Simulation summary

According to N12, Cd substituting for Pd (15-fold site) in CaPd12 [P6/mmm] (8.33% Cd) (remark: doubtful) has an electronic DOS in a window of about ±0.4 eV centered on the Fermi energy of 1.274 states/eV per atom.
At the DFT-r2SCAN level, a V_Se^{0} center in rhombohedral Y8NSe3S3 [#166] (30-atom cell, from the pure elements) shows a defect formation enthalpy ΔHf of 4.28 eV.
At the DFT-PBEsol level, Mn substituting for Cd (next to 3 S and 3 Se) in PbCd4S3Se2 [C2/m] (1 in 12) shows a total spin moment ms of the cell of 5 μB and a maximum site-projected spin moment of 4.266 μB.
According to DFT-HSE06, a (010) slab of monoclinic ZrSc5Sb6 [#12] (12.3 Å film) has a theoretical band-gap energy of 0.00 eV.
At the HISS level, a (100) slab of triclinic Bi2RbBr7 [#2] (14.7 Å film) (remark: doubtful: it includes the strain energy of another functional's geometry) shows a surface formation energy of 0.14 J m⁻².
At the DFT-r2SCAN level, the (110) surface of ZrPtZnIn [F-43m] (6.9 Å film) shows an average nearest-neighbor distance ⟨dNN⟩ of 2.748 Å, a height difference between the highest and lowest nuclei in the film of 5.694 Å and a shortest interatomic distance d_min of 2.689 Å.
At the DFT-HSE06 level, the (11-20) surface of LaFe2Si [R-3m] (8.1 Å film) (remark: doubtful: it includes the strain energy of another functional's geometry) shows a surface formation energy of 1.23 J m⁻².
At the DFT-r2SCAN level, a V_Na^{0} center in monoclinic TlNaS3 [#8] (30-atom cell) shows a mean radial displacement of the defect's first coordination shell (positive outward) of -0.026 Å and a greatest distance moved by any host atom of 0.295 Å.
At the r2SCAN+rVV10 level, monoclinic tantalum triselenide [#11] shows an a-axis lattice constant of 9.903 Å, a length of lattice vector b of 3.507 Å and a lattice parameter c of 10.51 Å. As measured, TaSe3 (P21/m) has a = 9.834, c = 10.421 Å (single crystal, 295 K, single-crystal X-ray diffraction, on the paper's own axes).
According to DFT-PBEsol, tetragonal AgAu4Ni [#123] has a stiffness matrix element C33 of 186.6 GPa, a stiffness matrix element C44 of 59.09 GPa, a Hill-averaged Poisson ratio of 0.402, a longitudinal acoustic velocity (polycrystalline average) of 3.596 km s⁻¹, a polycrystalline shear wave velocity of 1.453 km s⁻¹ and a Debye temperature (elastic) of 195.2 K.
According to DFT-r2SCAN, rhombohedral silver orthotellurate [#148] has a theoretical band-gap energy of 0.38 eV.
According to DFT-HSE06, a (110) slab of tetragonal ordered Mg0.5Hg0.5Te [#122] (11.4 Å film) has a surface formation energy of 0.23 J m⁻².